Simulation summary

VRuYO6 in P21/c; r²SCAN; largest site-resolved magnetic moment: 0.95 μB; saturation magnetic polarisation J_s: 0.00 T
ZrFeO4 in I41/a; r²SCAN+U; largest site-resolved magnetic moment: 3.29 μB; saturation magnetic polarisation J_s: 0.00 T; FM stabilisation energy against the most favourable competing order: -11 meV per magnetic atom
sodium nickel oxide in Pna21; HSE06; largest site-resolved magnetic moment: 1.94 μB; saturation magnetic polarisation J_s: 0.00 T; FM stabilisation energy against the most favourable competing order: -126.9 meV per magnetic atom; vs expt.: NaNiO2 (monoclinic Jahn-Teller distorted layered structure, C2/m): ordered moment 1 μB (powder, for Ni, neutron diffraction)
Ti7B3 in C2/m; r²SCAN; largest site-resolved magnetic moment: 0.79 μB; saturation magnetic polarisation J_s: 0.00 T; magnitude of the spin polarization at the Fermi level: 0.00 %; FM stabilisation energy against the most favourable competing order: -34 meV per magnetic atom